{"formula": "GaAlO3", "sg": "Cmcm", "xc": "TASK", "calculated E_g^dir [eV]": 4.844, "lab value": "GaAlO3 (alloy, R-3c): band gap = 6.45 eV (film, XPS energy-loss onset)"}
{"formula": "ordered Sr₀.₅Ca₀.₅S₂", "sg": "P4/nbm, no. 125", "xc": "hybrid DFT (HSE06)", "calculated E_g^dir [eV]": 2.439, "median optical transition energy E_med [eV]": 7.581}
{"formula": "Sb1 Se1 Te1 Tl1", "sg": "R3m, no. 160", "xc": "B3PW91", "calculated E_g^dir [eV]": 0.765}
{"formula": "Li8SnGeO8", "sg": "Amm2", "case": "+3% shear strain between [010] and [001]", "xc": "hybrid DFT (HSE06)", "calculated E_g^dir [eV]": 5.049, "median optical transition energy E_med [eV]": 11.61}
{"formula": "MgSnCl₆ (magnesium tin chloride)", "sg": "P312, no. 149", "xc": "N12-SX", "calculated E_g^dir [eV]": 3.212}
{"formula": "CsS₃ (cesium sulfide)", "sg": "P-1, no. 2", "xc": "vdW-DF2", "calculated E_g^dir [eV]": 1.804}
{"formula": "MgSc₂S₄ (magnesium scandium sulfide)", "sg": "R-3m, no. 166", "xc": "HSE06+D3(BJ)", "calculated E_g^dir [eV]": 3.281, "hole conductivity effective mass (directional harmonic mean) [m₀]": 1.376, "lab value": "MgSc2S4 (Fd-3m): band gap = 3.0 eV (powder, 300 K, optical)"}
{"formula": "N1 Nb1 O2 Sr1", "sg": "Ima2, no. 46", "xc": "vdW-DF3-opt2", "calculated E_g^dir [eV]": 1.429, "lab value": "N1 Nb1 O2 Sr1 (perovskite, I4/mcm): band gap = 1.8 eV (powder, UV-vis diffuse reflectance spectroscopy)"}
{"formula": "C10H6Br2N2O4", "sg": "P-1", "case": "at 2 GPa", "xc": "rVV10", "remark": "doubtful: the cell isn't fully relaxed", "calculated E_g^dir [eV]": 1.304}
{"formula": "Bi1 Br4 Te2", "sg": "P-1, no. 2", "xc": "PBEsol+D3(BJ)", "calculated E_g^dir [eV]": 1.208}
{"formula": "ordered In₀.₂₅Al₀.₇₅P", "sg": "Amm2, no. 38", "case": "(100)-plane biaxial strain: -1%", "xc": "r²SCAN0", "calculated E_g^dir [eV]": 3.057}
{"formula": "S7 Se1 Ti2 Zr2", "sg": "P3m1, no. 156", "case": "in the Hf₂Zr₂S₇Se lattice", "xc": "HSE06+D3(BJ)", "calculated E_g^dir [eV]": 0.901, "median optical transition energy E_med [eV]": 3.903}
{"formula": "ordered InTe₀.₅Se₀.₅", "case": "atomically thin sheet", "xc": "hybrid DFT (HSE06)", "calculated E_g^dir [eV]": 1.917}
{"formula": "C₃H₂₀Cl₂N₂O₅Pt", "sg": "P-1, no. 2", "case": "external pressure of 2 GPa", "xc": "rev-vdW-DF2", "calculated E_g^dir [eV]": 2.006}
{"formula": "trirutile magnesium tantalate", "case": "-3% axial strain in the [110] direction", "xc": "hybrid DFT (HSE06)", "calculated E_g^dir [eV]": 4.642, "hole conductivity effective mass (directional harmonic mean) [m₀]": 1.754, "strain energy E_s [meV/atom]": 12.63, "uniaxial stress σ (positive in tension) [GPa]": -12.08, "lab value": "unstrained MgTa2O6 (P42/mnm): band gap = 4.28 eV (absorption edge in optical transmission)"}
{"formula": "Hf1 S2 Se4 Ti2", "sg": "P3m1, no. 156", "case": "in the HfZr₂S₂Se₄ lattice", "xc": "LAK", "calculated E_g^dir [eV]": 0.426}
{"formula": "LiBC₄N₄ (lithium tetracyanoborate)", "sg": "P-43m, no. 215", "xc": "hybrid DFT (HSE06)", "calculated E_g^dir [eV]": 8.166, "G_VRH [GPa]": 6.79, "E_VRH [GPa]": 18.89, "single-crystal elastic constant C11 [GPa]": 33.67, "single-crystal elastic constant C12 [GPa]": 26.12, "single-crystal elastic constant C44 [GPa]": 10.06}
{"formula": "Pb3Sn3S2Se4", "sg": "P-3m1", "xc": "hybrid DFT (HSE06)", "calculated E_g^dir [eV]": 0.250}
{"formula": "Al1 Sb1 Se1", "sg": "Cm, no. 8", "case": "in the InSbSe lattice", "xc": "SCAN0", "calculated E_g^dir [eV]": 2.836}
{"formula": "In₂Hf₂O₇ (indium hafnium oxide)", "sg": "C2/m, no. 12", "xc": "DFT (r2SCAN)", "calculated E_g^dir [eV]": 3.220}
{"formula": "LaYO3", "sg": "P-6m2", "case": "+1.6% biaxial strain in the (0001) plane", "xc": "hybrid DFT (HSE06)", "calculated E_g^dir [eV]": 3.492, "hole conductivity effective mass (directional harmonic mean) [m₀]": 1.586, "strain energy E_s [meV/atom]": 6.665, "avg. in-plane stress (+ = tension) [GPa]": 3.406}
{"formula": "Au1 Ge1 In1 S4", "sg": "I-4, no. 82", "case": "in the AgInGeS₄ lattice", "xc": "WC", "calculated E_g^dir [eV]": 0.959}
{"formula": "Bi1 O2 P1 Sr5", "sg": "Cm, no. 8", "case": "in the Ba₅BiPO₂ lattice", "xc": "DFT-LDA", "calculated E_g^dir [eV]": 0.640}
{"formula": "RbKCdO₂ (rubidium potassium cadmium oxide)", "sg": "I4mm, no. 107", "case": "(001)-plane biaxial strain: +3%", "xc": "hybrid DFT (HSE06)", "calculated E_g^dir [eV]": 2.992, "median optical transition energy E_med [eV]": 7.806, "strain energy E_s [meV/atom]": 4.767, "avg. in-plane stress (+ = tension) [GPa]": 1.054}